In experiments on BiCuPtS3 (P212121), the volume is 20.32 Å³/atom (diffraction). With r²SCAN, we obtain for BiCuPtS3 [P212121] a volume of 20.2 Å³ per atom.
Calculations on Ti2NbPd [P4/mmm] with r2SCAN+rVV10 yield a volume of 16.2 Å³ per atom.
With GGA-PBEsol, we obtain for Sc6Co5 [I4/mmm] a volume of 15.5 Å³ per atom.
With r²SCAN, we obtain for Sr2Mg7 [R-3m] a volume of 29.1 Å³ per atom.
With r2SCAN+rVV10, we obtain for Zr3N2 [Fddd] a volume of 14.5 Å³ per atom.
As measured, PdSn3 (Cmce) has a volume of 22.45 Å³/atom (diffraction). With r²SCAN, we obtain for PdSn3 [Cmce] a volume of 23.0 Å³ per atom.
Calculations on As4Se2S3 [C2/c] with r2SCAN+D4 yield a volume of 25.9 Å³ per atom.
Calculations on Tm2Mg3Ru [P4/mmm] with r²SCAN yield a volume of 22.8 Å³ per atom.
With r²SCAN, we obtain for ScFeSi [Pnma] a volume of 15.4 Å³ per atom.
Calculations on ordered GeTe0.5S0.5 [P21/m] with r²SCAN yield a volume of 25.2 Å³ per atom.
When La2S3 (Pnma) is measured, the volume is 25.78 Å³/atom (diffraction). Calculations on α-lanthanum sulfide with r²SCAN yield a volume of 25.2 Å³ per atom.
Experiment gives ScRu (Pm-3m) a volume of 16.43 Å³/atom (diffraction). Calculations on B2 ScRu with r2SCAN+rVV10 yield a volume of 16.1 Å³ per atom.
Calculations on Dy2Au3Ga5 [Cmc21] with r²SCAN yield a volume of 18.9 Å³ per atom.
With r²SCAN, we obtain for NdIr3Si2 [Imma] a volume of 16.4 Å³ per atom.
With r²SCAN, we obtain for Ti4InN2 [Cmcm] a volume of 13.2 Å³ per atom.
When AgGaS2 (I-42d) is measured, the volume is 21.15 Å³/atom (diffraction). With HSE, we obtain for chalcopyrite AgGaS2 [I-42d] a volume of 21.8 Å³ per atom.
Calculations on Ba4InSbO8 [Cmmm] with GGA-PBEsol yield a volume of 16.3 Å³ per atom.
With r²SCAN, we obtain for LaFeTeO6 [P-31c] a volume of 13.6 Å³ per atom.
Experiment gives BaYFeO4 (Pnma) a volume of 13.70 Å³/atom (295 K, diffraction). Calculations on BaYFeO4 [Pnma] with r2SCAN+U yield a volume of 13.8 Å³ per atom.
Calculations on Ba2CuScO4 [P4/mmm] with r2SCAN+rVV10 yield a volume of 16.8 Å³ per atom.
As measured, MnSb2O6 (P-31m) has a volume of 12.16 Å³/atom (298 K, diffraction). Calculations on MnSb2O6 [P-31m] with r2SCAN+U yield a volume of 12.2 Å³ per atom.
Calculations on ZnTa2N4 [Fd-3m] with r²SCAN yield a volume of 11.9 Å³ per atom.
As measured, CaTiO3 (Pnma) has a volume of 11.17 Å³/atom (diffraction). Calculations on calcium titanate (CaTiO3) [R-3] with r²SCAN yield a volume of 12.1 Å³ per atom.
Calculations on Sr2PtAgSn2 [Pmc21] with r2SCAN+rVV10 yield a volume of 25.3 Å³ per atom.
With HSE, we obtain for yttrium oxytelluride (Y2O2Te) [I4/mmm] a volume of 19.1 Å³ per atom.
Calculations on Ba2H2S [P-3m1] with r2SCAN+rVV10 yield a volume of 25.5 Å³ per atom.
With r²SCAN, we obtain for Hf2OsRh [Fm-3m] a volume of 17.1 Å³ per atom.
Calculations on Ti4ZnBi2 [I4/mcm] with r2SCAN+rVV10 yield a volume of 19.9 Å³ per atom.
Calculations on Cu2ZnAlF7 [Imma] with r²SCAN yield a volume of 11.6 Å³ per atom.
Calculations on Mg4Rh5In [P4/mmm] with r²SCAN yield a volume of 15.1 Å³ per atom.
Calculations on NaAg3TiSe4 [P-43m] with r2SCAN+rVV10 yield a volume of 26.4 Å³ per atom.
With r2SCAN+rVV10, we obtain for InHf4S8 [R-3m] a volume of 25.4 Å³ per atom.